DFT results

With SCAN, we obtain for ZrTiN2 (P-6m2) (-1.5% biaxial strain in the (0001) plane) a calculated energy band gap of 0.00 eV.
Calculations on SiSn (No. 119) with BLYP yield a calculated energy band gap of 0.00 eV.
Calculations on MgZn4O5 (P63mc) with mBJ yield a calculated energy band gap of 2.90 eV. Measurements on Mg0.2Zn0.8O (wurtzite, P63mc) find a band gap of 3.58 eV (film, 300 K, UV-Vis transmittance and reflectance).
Calculations on Bi₃Ga₂In (No. 119) (+2% (001) biaxial strain) with PBEsol+D3(BJ) yield a calculated energy band gap of 0.00 eV.
With rVV10, we obtain for PtOSe (No. 156) (constrained to the PtOTe lattice) a calculated energy band gap of 0.00 eV.
With PBEsol0, we obtain for wurtzite AlAs (P63mc) a calculated energy band gap of 3.04 eV. Measurements on AlAs (phase not stated) find a band gap of 2.24 eV (4 K).
Calculations on HfGeTe₄ (No. 36) with rev-vdW-DF2 yield a calculated energy band gap of 0.26 eV. In the lab, it shows a band gap of 0.6 eV (UV-vis-NIR absorption).
Calculations on Ni₂Co₂RuSi₁₀ (No. 160) with GGA-PBEsol yield a calculated energy band gap of 0.00 eV.
With GGA-PBEsol, we obtain for AlGa₅N₆ (No. 157) (+1.5% (0001) biaxial strain) a calculated energy band gap of 1.87 eV.
With PBE0@PBE, we obtain for wurtzite InP (P63mc) (+3.6% uniaxial strain along [0001]) a calculated energy band gap of 1.70 eV. In the lab, InP (P63mc) shows a band gap of 1.42 eV (nanostructure, 300 K, photoluminescence).
With GGA-PBE, we obtain for NbTaN₂ (No. 44) a calculated energy band gap of 0.44 eV.
With vdW-DF, we obtain for SnHfSr₂O₆ (No. 87) (-1% [110] uniaxial strain) a calculated energy band gap of 4.01 eV.
Calculations on GaIn₃P₄ (No. 25) with GW (G₀W₀@PBE) yield a calculated energy band gap of 1.39 eV. As measured, In0.75Ga0.25P (P63mc) has a band gap of 1.6 eV (nanostructure, 10 K, photoluminescence assigned to band-to-band emission).
With r2SCAN+rVV10, we obtain for GaAlIn₂N₄ (No. 156) a calculated energy band gap of 0.98 eV.
Calculations on GaBS₂ (No. 187) ((0001) in-plane biaxial strain of +2.4%, no out-of-plane cell relaxation) with HSE06@PBE yield a calculated energy band gap of 2.33 eV.
Calculations on Zr₂HgCdS₆ (No. 155) (-0.8% (0001) biaxial strain) with PBE0@PBE yield a calculated energy band gap of 2.64 eV.